At the DFT-PBEsol level, Ti3ZnN [Pm-3m, no. 221] shows a formation enthalpy of -0.98 eV atom⁻¹.

At the DFT-r2SCAN level, K2NiB2S5 [P2/c] shows a formation enthalpy of -0.84 eV atom⁻¹.

At the DFT-HSE06 level, KCuS [Pnma, no. 62] shows a formation enthalpy of -0.88 eV atom⁻¹.

According to DFT-r2SCAN, Ga2S3 [Imm2, no. 44] has a formation enthalpy of -0.81 eV atom⁻¹. When Ga2S3 (Cc) is measured, the formation enthalpy is -516 kJ/mol (298 K, thermochemical tables).

At the DFT-r2SCAN level, Hf3HF11 [Iba2] shows a formation enthalpy of -3.69 eV atom⁻¹.

At the DFT-r2SCAN level, ThB2C [R-3m] shows a formation enthalpy of -0.59 eV atom⁻¹.

At the DFT-r2SCAN level, KBi(CO3)2 [C2/c] shows a formation enthalpy of -1.60 eV atom⁻¹.

At the DFT-HSE06 level, Sc(CN2)F [Amm2, no. 38] shows a formation enthalpy of -1.55 eV atom⁻¹.

According to DFT-r2SCAN, ScFe2Ir5 [I4/mmm, no. 139] has a formation enthalpy of -0.40 eV atom⁻¹.

According to r2SCAN+rVV10, Cs2PbAs2 [Ibam, no. 72] has a formation enthalpy of -0.45 eV atom⁻¹.

According to r2SCAN+rVV10, Y3GePo2 [P-3m1, no. 164] has a formation enthalpy of -1.25 eV atom⁻¹.

At the DFT-r2SCAN level, BaPbO2 [Pm, no. 6] shows a formation enthalpy of -2.02 eV atom⁻¹.